Computed values

When ordered Cd0.75Hg0.25Te (space group R3m) (2 GPa) is calculated with PET-MAD-S 1.6 (machine-learned potential), the lowest optical phonon at the zone centre (negative if imaginary) is 17.25 cm⁻¹.

We ran HSE06 on the calcium palladium ruthenium silicide CaPdRuSi2 (space group I-4m2) and found that its density of states within about 0.2 eV of the Fermi level is 0.242 states/eV per atom, its shear modulus (Hill average) is 83.73 GPa, its Young's modulus (Hill average) is 206.5 GPa, its elastic constant C11 is 247.8 GPa, its elastic constant C12 is 99.33 GPa and its elastic constant C13 is 70.38 GPa.

When the aluminum nickel fluoride AlNiF6 (space group R-3) is calculated with PET-OMat-S (machine-learned potential) (remark: doubtful: the cell is unstable against strain in DFT), the shear modulus (Hill average) is 53.37 GPa, the Young's modulus (Hill average) is 118.3 GPa, the elastic constant C11 is 104.1 GPa, the elastic constant C12 is -12.31 GPa, the elastic constant C13 is 40.55 GPa and the elastic constant C33 is 149.3 GPa.

We ran r2SCAN on the Au-In compound Au3In (space group Pmmn) (-1% [001] uniaxial strain) (remark: doubtful: the k-mesh, or the interpolation on it, may be too coarse) and found that its lattice constant a is 4.707 Å and its lattice constant c is 5.159 Å. As measured, Au3In (Pmmn) has a = 4.746, b = 5.864, c = 5.168 Å (X-ray diffraction, on the paper's own axes).

We ran PBEsol on CsMgSbBr6 (space group P312) and found that its elastic constant C33 is 14.45 GPa, its elastic constant C44 is 5.19 GPa, its Poisson's ratio (Hill average) is 0.341, its longitudinal speed of sound in a polycrystal is 2.334 km/s, its transverse speed of sound in a polycrystal is 1.147 km/s and its elastic Debye temperature is 113.3 K.

When the beryllium tin lead phosphide Be2SnPbP4 (space group I-4) is calculated with PBEsol on HSE06 bands + SOC, the electron mobility at 300 K (mean over directions) is 354.8 cm²/(V s), the electron mobility at 300 K (in the basal plane) is 459.8 cm²/(V s), the electron mobility at 300 K (along c) is 144.9 cm²/(V s), the hole mobility at 300 K (mean over directions) is 412.8 cm²/(V s), the hole mobility at 300 K (in the basal plane) is 448.5 cm²/(V s) and the hole mobility at 300 K (along c) is 341.3 cm²/(V s).

We ran BLYP on SiGe3N4O2 (space group P1) and found that its mean electronic relative permittivity is 3.725 and its long-wavelength refractive index (mean over directions) is 1.930.

When Mg2SiO4 (space group P-3m1) (+1.5% biaxial strain in the (0001) plane, other dimensions held) is calculated with r2SCAN, the mean distance to the nearest neighbour is 1.777 Å, the shortest distance from Si to its first shell of neighbours is 1.620 Å and the longest distance from Si to its first shell of neighbours is 1.660 Å.

We ran PBEsol on Be2Cd2SSe3 (space group P3m1) and found that its formation energy is -0.62 eV/atom.

We ran PET-OMat-S (machine-learned potential) on BaLaAu2As2 (space group P-3m1) (remark: without LO-TO splitting) and found that its highest zone-center phonon is 158 cm-1.

When HgGaAlTeS2Se (space group P1) is calculated with r2SCAN, the hole mass (harmonic mean over directions) is 0.402 m_e, the highest zone-centre vibration of the computed cell is 436.6 cm⁻¹ and the energy of mixing from HgGaAlS3Se and HgGaAlTe3Se in the P1 structure is 11.94 meV/atom.

When the scandium indium aluminum nitride Sc4InAl3N8 (space group R3m) is calculated with HSE06, the electron effective mass is 0.44 m_e.

When the ruthenium aluminum silicide Ru3Al2Si (space group Cmmm) is calculated with SevenNet-l3i5 (machine-learned potential) (remark: without LO-TO splitting), the highest zone-center phonon is 317 cm-1.

When Bi3SbSe3Te3 (space group R3m) is calculated with r²SCAN+rVV10, the computed smallest direct gap is 0.488 eV.

When the zirconium vanadium carbide ZrV3C4 (space group Pmmm) is calculated with PBEsol (remark: without LO-TO splitting), the highest zone-center phonon is 783 cm-1.

We ran r2SCAN on the tantalum zirconium carbide TaZrC2 (space group R3m) and found that its volume is 12.3 Å³/atom.

We ran HSE06 on Zn5S2SeTe2 (space group Cm) (-2% biaxial strain in the (001) plane) and found that its longest distance from Zn to its first shell of neighbours is 2.636 Å and its strain normal to the (001) plane is 1.895 %.

When the Mg-Al-In compound MgAlIn2 (space group I-4m2) ((001) plane strained biaxially by -1.5%) is calculated with r2SCAN (remark: doubtful), the energy relative to the unstrained cell is 2.751 meV/atom.

When Hf5C2Ge2Sn (space group R3m) is calculated with PBEsol, the lowest optical phonon at the zone centre (negative if imaginary) is -43.78 cm⁻¹.

We ran HSE06 on TaAs2 (tantalum diarsenide) (space group P6422) and found that its lowest optical phonon at the zone centre (negative if imaginary) is 57.61 cm⁻¹.

We ran MACE-MPA-0 (machine-learned potential) on the Ag-Sn compound Ag7Sn (space group Fm-3m) and found that its formation energy is -0.01 eV/atom.

We ran r2SCAN on the potassium calcium chloride K2CaCl4 (space group C2/m) ((010) plane strained biaxially by +2%) and found that its static dielectric constant is 6.2.

When the lithium thallium gallium selenide Li2TlGaSe4 (space group I-4) is calculated with PBEsol, the elastic constant C13 is 29.96 GPa, the elastic constant C33 is 49.00 GPa, the elastic constant C44 is 20.83 GPa, the Poisson's ratio (Hill average) is 0.320, the longitudinal speed of sound in a polycrystal is 3.227 km/s and the transverse speed of sound in a polycrystal is 1.662 km/s.

We ran AM05 on HfMo3CN3 (space group P4mm) (remark: doubtful: it includes the strain energy of another functional's geometry) and found that its formation energy is -0.51 eV/atom.

We ran HSE06 on Ga2In2AsP2Sb (space group P2) and found that its volume is 25.8 Å³/atom.

When the Rh-Cu-In-Sn compound Rh3Cu6In2Sn (space group C2/m) is calculated with LDA (remark: doubtful: it includes the strain energy of another functional's geometry), the energy of mixing from RhCu2In and RhCu2Sn in the P4/mmm structure is -8.981 meV/atom.

We ran Stillinger-Weber (force field) on Hg2Zn3S2Te3 (space group Imm2) (+2% uniaxial strain along [100], other dimensions held) (remark: without LO-TO splitting) and found that its highest zone-center phonon is 404 cm-1.

When Ga4In2PAs5 (space group Pmm2) (-1.2% [001] uniaxial strain) is calculated with PBEsol, the lowest optical phonon at the zone centre (negative if imaginary) is 47.53 cm⁻¹.

We ran HISS on FeGa3 (iron trigallide) (space group P42/mnm) and found that its computed smallest direct gap is 1.647 eV.

We ran PBEsol on the silver mercury gallium telluride AgHg2GaTe4 (space group I-42m) and found that its elastic constant C44 is 22.33 GPa, its Poisson's ratio (Hill average) is 0.343, its longitudinal speed of sound in a polycrystal is 3.071 km/s, its transverse speed of sound in a polycrystal is 1.500 km/s and its elastic Debye temperature is 157.8 K.

We ran HSE06 on the yttrium scandium carbide YScC (space group P2/m) and found that its elastic Debye temperature is 391.7 K.

We ran rSCAN on PtSiS3 (space group C2/m) and found that its computed band gap is 1.78 eV.